{"formula": "O6 Sr1 Ti2 Zr1", "sg": "P4/mmm", "xc": "SevenNet-l3i5 (machine-learned potential)", "average volume per atom [Å3/atom]": 11.7}
{"formula": "GaP", "sg": "P-6m2", "observed": "GaP (F-43m): volume = 20.24 Å³/atom (diffraction)", "xc": "GFN1-xTB (tight binding)", "average volume per atom [Å3/atom]": 19.5}
{"formula": "CoNiCu", "sg": "P3m1", "xc": "GGA-PBE", "average volume per atom [Å3/atom]": 11.2}
{"formula": "HfWSe2Te2", "sg": "P3m1", "xc": "r2SCAN+rVV10", "average volume per atom [Å3/atom]": 25.4}
{"formula": "Co1 Fe1 Ni2", "sg": "Pmm2", "case": "-1% uniaxial strain parallel to [001]", "xc": "MACE-MPA-0 (machine-learned potential)", "average volume per atom [Å3/atom]": 11.2}
{"formula": "H1 Na1", "sg": "Fm3̄m", "observed": "volume = 14.53 Å³/atom (diffraction)", "xc": "MACE-MPA-0 (machine-learned potential)", "average volume per atom [Å3/atom]": 14.4}
{"formula": "N5 Nb1 Ti2 Zr2", "sg": "Immm", "case": "-1.5% (100) biaxial strain", "xc": "vdW-DF-cx", "average volume per atom [Å3/atom]": 10.6}
{"formula": "Al1 In1 O3", "sg": "Pm3̄m", "xc": "GGA-PBE", "average volume per atom [Å3/atom]": 10.3}
{"formula": "Zr3TiSe8", "sg": "I-42m", "xc": "MACE-MPA-0 (machine-learned potential)", "average volume per atom [Å3/atom]": 24.2}
{"formula": "Cr1 Mn1 O4", "sg": "Cmmm", "case": "-2.25% uniaxial strain parallel to [100]", "observed": "unstrained Cr1 Mn1 O4 (Cmcm): volume = 12.84 Å³/atom (298 K, diffraction)", "xc": "PET-OMat-S (machine-learned potential)", "average volume per atom [Å3/atom]": 9.6}
{"formula": "TaNbN", "sg": "P3m1", "xc": "PET-OMat-S (machine-learned potential)", "average volume per atom [Å3/atom]": 13.7}
{"formula": "RbSn2PCl6", "sg": "P4/mmm", "case": "+1.2% biaxial strain in the (100) plane", "xc": "MACE-MPA-0 (machine-learned potential)", "average volume per atom [Å3/atom]": 33.2}
{"formula": "Ge7 Si1", "sg": "Pmm2", "xc": "GGA-PBEsol", "average volume per atom [Å3/atom]": 22.6}
{"formula": "As1 In2 P1", "sg": "Cm", "case": "+1% uniaxial strain parallel to [100]", "xc": "GGA-PBE", "average volume per atom [Å3/atom]": 28.1}
{"formula": "GaVC2", "sg": "P3m1", "case": "+3% uniaxial strain along [0001]", "xc": "SevenNet-l3i5 (machine-learned potential)", "average volume per atom [Å3/atom]": 11.9}
{"formula": "rock-salt TiN", "case": "+3% (001) biaxial strain", "observed": "unstrained TiN (Fm-3m): volume = 9.51 Å³/atom (diffraction)", "xc": "GFN1-xTB (tight binding)", "average volume per atom [Å3/atom]": 9.5}